Calculated properties

* PbCdSn2TeSe3 (space group No. 47): hybrid DFT (HSE06) theoretical E_gap 0.00 eV
* Ti2Nb3N5 (space group No. 139): HSEsol theoretical E_gap 0.00 eV
* MnNi3 (space group P63/mmc): DFT (PBEsol) theoretical E_gap 0.00 eV; vs observed: MnNi3 (ordered fcc, Pm-3m): band gap 0 eV (metallic, no gap)
* TlCdBr3 (space group Pnma): hybrid DFT (HSE06) theoretical E_gap 3.56 eV
* Mg4In4Ga (space group No. 8): DFT (r2SCAN) theoretical E_gap 0.00 eV
* HgTlCl(100) surface (space group No. 129), t_film = 8.7 Å: hybrid DFT (HSE06) theoretical E_gap 1.93 eV
* CuIn2Se3Cl (space group No. 8): DFT (r2SCAN) theoretical E_gap 0.51 eV
* IrRh3P8 (space group No. 1): DFT (r2SCAN) theoretical E_gap 0.48 eV
* Cd2SiGePAs3 (space group No. 1): r2SCAN0 theoretical E_gap 2.24 eV
* Sc3IrGa2Al3(10-10) surface (space group No. 189), t_film = 5.7 Å: hybrid DFT (HSE06) theoretical E_gap 0.00 eV
* Mn2Ga2Si(0001) surface (space group No. 164), t_film = 14.9 Å: PBEsol+DMFT theoretical E_gap 0.00 eV
* TiIr2 (space group No. 65): DFT (PBEsol) theoretical E_gap 0.00 eV
* ScCoGe (space group No. 189): hybrid DFT (HSE06) theoretical E_gap 0.00 eV
* W2Al5 (space group No. 127): HISS theoretical E_gap 0.00 eV
* YRhPdZn(110) surface (space group No. 216), t_film = 4.5 Å: hybrid DFT (HSE06) theoretical E_gap 0.00 eV
* YNi4GaAl2 (space group R-3m): DFT (r2SCAN) theoretical E_gap 0.00 eV
* TiS2 (space group No. 12), two-dimensional (2D) nanosheet, 2L: DFT (r2SCAN) theoretical E_gap 0.19 eV; vs observed: TiS2 (P-3m1): band gap 1.0 eV (film, 1 layer, ARPES)
* NaLuPo2(11-20) surface (space group No. 166), t_film = 6.6 Å: PBEsol+D3 theoretical E_gap 0.53 eV
* NaAlSe2 (space group No. 122): hybrid DFT (HSE06) theoretical E_gap 3.70 eV
* YbNi2B2C(100) surface (space group No. 139), t_film = 5.2 Å: DFT (r2SCAN) theoretical E_gap 0.00 eV; vs observed: bulk YbNi2B2C (I4/mmm): band gap 0 eV (a metal, no gap)
* Be3HgTe3S (space group R3m): DFT (PBEsol) theoretical E_gap 0.91 eV
* FeRh5Ga4 (space group P4/mmm), (110) surface, 4.2 Å film: hybrid DFT (HSE06) theoretical E_gap 0.00 eV
* Ga3NAsSb(010) surface (space group No. 8), t_film = 5.7 Å: hybrid DFT (HSE06) theoretical E_gap 1.17 eV
* BaRu2Ge2(010) surface (space group No. 70), t_film = 10.5 Å: hybrid DFT (HSE06) theoretical E_gap 0.00 eV
* Sr2Cu2CoO2S2(100) surface (space group No. 139), t_film = 7.6 Å: HSE12 (remark: doubtful) theoretical E_gap 1.84 eV
* Ta11NbCr4 (space group No. 221): DFT (r2SCAN) theoretical E_gap 0.00 eV
* BaSrLaO3 (space group No. 15): hybrid DFT (HSE06) theoretical E_gap 0.00 eV
* CdSnSCl2 (space group No. 63), two-dimensional (2D) nanosheet, 2L: r2SCAN+rVV10 theoretical E_gap 3.02 eV; vs observed: bulk CdSnSCl2 (orthorhombic): band gap 2.87 eV
* CsNa2H2F(010) surface (space group No. 71), t_film = 6.9 Å: HISS+SOC theoretical E_gap 4.41 eV
* ZrVSb(100) surface (space group No. 139), t_film = 8.0 Å: r2SCAN+D3(BJ)-ATM theoretical E_gap 0.00 eV
* CsRbI2Cl12 (space group R-3m): DD-RSH-CAM theoretical E_gap 4.04 eV
* In2Ga3PAs4(010) surface (space group No. 44), t_film = 10.2 Å: hybrid DFT (HSE06) theoretical E_gap 1.20 eV